compound; symmetry; case; experimental value; theory; remark; result
Pt7S8; Pmmm, no. 47; -; -; r²SCAN+rVV10; -; "ωp,mid/ωp,max (principal values) 0.74; fraction of incident solar radiation absorbed by a flat surface 61 %; daylight transmittance at a film thickness of 10 nm 36 %; plasmonic quality factor −ε1/ε2 at 633 nm 0.00; reflectance (633 nm) 39 %; difference in %R between polarizations (λ = 633 nm) 8 points"
Na2Tl12TiNb6O24; C2/m, no. 12; -; -; r²SCAN with independent particles and HSE06's gap, at long wavelengths; -; "static birefringence Δn (IPA) 0.070; long-wavelength refractive index (IPA) 2.07"
ScHf3C4; Pm-3m; -; -; DFT (PBEsol); -; bulk modulus 228 GPa
TiNb2Cu; P4/nmm; (001) surface; -; r2SCAN meta-GGA; -; WF 4.38 eV
ilmenite-type ZnGeO3; R-3; -; -; a fit to the RPA's screening (on r²SCAN's bands); -; inverse screening length μ 1.50 Å⁻¹
BeGeN2; Pmc2_1, no. 26; -; -; r²SCAN+rVV10; -; "density 4.98 g/cm³; energy above the convex hull of competing phases -174 meV atom⁻¹; E_coh per atom 5.22 eV atom⁻¹"
FeTi6SbO16; P2, no. 3; -; -; r²SCAN+U; -; ΔHf -2.89 eV atom⁻¹
Ba2ZnTaO6; Fm-3m; -; -; G0W0 from r²SCAN; -; "band narrowing at EF from r2SCAN to G0W0 7 %; width of the occupied bands in r²SCAN-based single-shot GW 5.78 eV; quasiparticle renormalization factor Z at EF from G₀W₀ on top of r²SCAN 0.51"
Li2WO4 (lithium tungstate); P2/c, no. 13; -; Li2WO4 (R-3): refractive index 1.658 (powder, at 589 nm, in the basal plane, grain immersion); HSE06, on the structure from r²SCAN, of the electrons alone, at long wavelengths; -; "birefringence at the HSE06 level 0.290; n (HSE06) 1.881"
Fe3Ge2O8; Cmce; -; -; r²SCAN+U; -; "density 5.16 g/cm³; energy above the convex hull of competing phases 41 meV atom⁻¹"
CuAlF5; C2/c; -; -; r²SCAN+U; -; "G 43 GPa; elastic modulus 105 GPa"
MgTe; R-3m; (01-15) surface; -; r2SCAN meta-GGA; may be polar; surface formation energy 0.62 J/m²